Simulation summary

[r²SCAN] LiCu2Si [Fm-3m, no. 225]: atomic volume = 11.6 A^3/atom [lab value: volume 12.04 Å³/atom (diffraction)]